Compound & Space group & Case & Theory & Remark & Result & experiment \\
\hline
barium monosilicide & No. 63 & - & PBEsol & - & electronic DOS in a window of about ±0.2 eV centered on the Fermi energy 0.362 states/eV per atom & - \\
Ni5GeSi & P4/mmm & - & r2SCAN+rVV10 & - & electronic DOS in a window of about ±0.2 eV centered on the Fermi energy 0.255 states/eV per atom & - \\
Ga$_3$AlN$_2$As$_2$ & No. 160 & at the lattice parameters of Ga$_3$AlN$_2$P$_2$ & PBEsol & - & electronic DOS in a window of about ±0.2 eV centered on the Fermi energy 0.136 states/eV per atom & - \\
rhombohedral lanthanum iron oxide & No. 167 & biaxially strained by +2.4% in the (0001) plane & PBEsol & - & electronic DOS in a window of about ±0.2 eV centered on the Fermi energy 0.542 states/eV per atom; spin polarization near the Fermi level -64.47 %; largest on-site spin moment 2.662 μB & unstrained LaFeO3 (orthorhombic perovskite, Pnma): ordered moment = 3.9 μB (for Fe) \\
SrPbCu$_2$O$_2$Se$_2$ & No. 156 & - & LDA & - & electronic DOS in a window of about ±0.2 eV centered on the Fermi energy 0.804 states/eV per atom & - \\
Zr$_2$Ir & No. 139 & - & PBEsol & - & electronic DOS in a window of about ±0.2 eV centered on the Fermi energy 0.696 states/eV per atom; average electron speed at the Fermi level 4.061 10⁵ m/s; ħω_p (directional average) 4.352 eV; in-plane Drude plasma frequency 4.244 eV; Drude plasma frequency for light polarized along c 4.560 eV; bulk resistivity × MFP, directional mean 11.55 10⁻¹⁶ Ω m² & - \\
WRu & P42/mmc & - & HSE06 & - & electronic DOS in a window of about ±0.2 eV centered on the Fermi energy 0.736 states/eV per atom & - \\
ZnPb2SnTe4 & P2/m & - & r2SCAN & - & electronic DOS in a window of about ±0.2 eV centered on the Fermi energy 0.117 states/eV per atom & - \\
Sb$_2$CrO$_2$S$_3$ & No. 139 & - & LDA & - & electronic DOS in a window of about ±0.2 eV centered on the Fermi energy 0.573 states/eV per atom; spin polarization near the Fermi level 28.58 %; largest on-site spin moment 3.012 μB & - \\
BaPdZn$_2$ & No. 166 & biaxially strained by +3.6% in the (0001) plane & optB88-vdW & - & electronic DOS in a window of about ±0.2 eV centered on the Fermi energy 0.535 states/eV per atom; average electron speed at the Fermi level 5.464 10⁵ m/s; strain energy 23.59 meV per atom; average in-plane normal stress (+ tensile, − compressive) 4.263 GPa & - \\
PdNiIn & P4/nmm & on the lattice of PdNiGe & HSE06 & - & electronic DOS in a window of about ±0.2 eV centered on the Fermi energy 0.404 states/eV per atom & - \\
Ni4SiAs3 & P-6m2 & - & PBEsol & - & electronic DOS in a window of about ±0.2 eV centered on the Fermi energy 0.482 states/eV per atom; G$_{Hill}$ 57.30 GPa; aggregate Young's modulus Y (VRH) 153.8 GPa; C$_{11}$ 220.0 GPa; C$_{12}$ 145.7 GPa; C$_{13}$ 120.0 GPa & - \\
AgCu$_6$Ge & No. 187 & - & LDA & - & electronic DOS in a window of about ±0.2 eV centered on the Fermi energy 0.304 states/eV per atom & - \\
CoNi$_2$Mn & No. 166 & - & rev-vdW-DF2 & - & electronic DOS in a window of about ±0.2 eV centered on the Fermi energy 1.653 states/eV per atom; average electron speed at the Fermi level 2.034 10⁵ m/s; spin polarization near the Fermi level -17.94 %; largest on-site spin moment 2.166 μB & - \\
La3In2Ga & P-3m1 & -1.5% uniaxial strain along [11-20] & PBEsol & - & electronic DOS in a window of about ±0.2 eV centered on the Fermi energy 0.633 states/eV per atom; strain energy 1.135 meV per atom; σ (uniaxial, tension positive) -0.806 GPa & - \\
Li$_2$BaMg$_2$Ga$_2$ & No. 166 & at the lattice parameters of Li$_2$BaMg$_2$Si$_2$ & PBEsol & - & electronic DOS in a window of about ±0.2 eV centered on the Fermi energy 0.685 states/eV per atom & - \\
Ba$_2$IrNi & No. 160 & - & optB88-vdW & - & electronic DOS in a window of about ±0.2 eV centered on the Fermi energy 0.754 states/eV per atom; average electron speed at the Fermi level 2.567 10⁵ m/s; largest on-site spin moment 0.000 μB & - \\
Mg2CdN2 & I4/mmm & - & r2SCAN & - & electronic DOS in a window of about ±0.2 eV centered on the Fermi energy 0.143 states/eV per atom & - \\
V$_5$In & No. 65 & at the lattice parameters of V$_5$Al & HSE06 & - & electronic DOS in a window of about ±0.2 eV centered on the Fermi energy 0.534 states/eV per atom & - \\
CaLa$_2$Te$_3$ & No. 164 & shear strain of +5.4% between the [0001] and [1-100] directions & HSE06 & - & electronic DOS in a window of about ±0.2 eV centered on the Fermi energy 0.316 states/eV per atom; strain energy 12.99 meV per atom; shear component of the stress tensor 2.357 GPa & - \\
Ga$_3$Al & No. 221 & - & PBEsol & - & electronic DOS in a window of about ±0.2 eV centered on the Fermi energy 0.421 states/eV per atom; ħω_p (directional average) 12.17 eV; bulk resistivity × MFP, directional mean 5.310 10⁻¹⁶ Ω m² & - \\
Ta$_2$Rh$_2$In & No. 139 & - & vdW-DF-cx & - & electronic DOS in a window of about ±0.2 eV centered on the Fermi energy 0.717 states/eV per atom & - \\
TaRuCo & No. 194 & +3% axial strain along [0001] at fixed cross-section & PBEsol & - & electronic DOS in a window of about ±0.2 eV centered on the Fermi energy 0.671 states/eV per atom; strain energy 16.99 meV per atom; σ (uniaxial, tension positive) 12.96 GPa & - \\
VRh & No. 65 & - & WC & - & electronic DOS in a window of about ±0.2 eV centered on the Fermi energy 0.845 states/eV per atom; average electron speed at the Fermi level 2.694 10⁵ m/s & - \\
CsInBr$_3$ & No. 225 & at the lattice parameters of CsInCl$_3$ & r2SCAN & doubtful: the cell isn't fully relaxed & electronic DOS in a window of about ±0.2 eV centered on the Fermi energy 0.169 states/eV per atom & - \\
MgNiTh$_2$N$_4$ & No. 25 & shear strain of +4.5% between the [001] and [100] directions & mTASK & - & electronic DOS in a window of about ±0.2 eV centered on the Fermi energy 0.144 states/eV per atom & - \\
TiCr$_5$Ga$_2$ & No. 115 & - & PBEsol & - & electronic DOS in a window of about ±0.2 eV centered on the Fermi energy 0.786 states/eV per atom; G$_{Hill}$ 93.09 GPa; aggregate Young's modulus Y (VRH) 243.7 GPa; C$_{11}$ 377.6 GPa; C$_{12}$ 103.9 GPa; C$_{13}$ 151.6 GPa & - \\
Ti$_3$TaZn$_2$ & No. 164 & at the lattice parameters of Ti$_3$TaSn$_2$ & rev-vdW-DF2 & - & electronic DOS in a window of about ±0.2 eV centered on the Fermi energy 1.492 states/eV per atom & - \\
Mn$_6$AlGaN$_2$ & No. 225 & - & optB88-vdW & - & electronic DOS in a window of about ±0.2 eV centered on the Fermi energy 0.698 states/eV per atom; spin polarization near the Fermi level -29.66 %; largest on-site spin moment 0.997 μB & - \\
HfTe & No. 187 & - & LDA & - & electronic DOS in a window of about ±0.2 eV centered on the Fermi energy 0.117 states/eV per atom & - \\
V$_2$WSi$_2$ & No. 127 & - & LDA & doubtful: the average over energy may be far from the value at the Fermi level itself, and can even change the other way & electronic DOS in a window of about ±0.2 eV centered on the Fermi energy 0.834 states/eV per atom & - \\
HgInSe & No. 187 & at the lattice parameters of HgAlSe & r2SCAN & - & electronic DOS in a window of about ±0.2 eV centered on the Fermi energy 0.099 states/eV per atom & - \\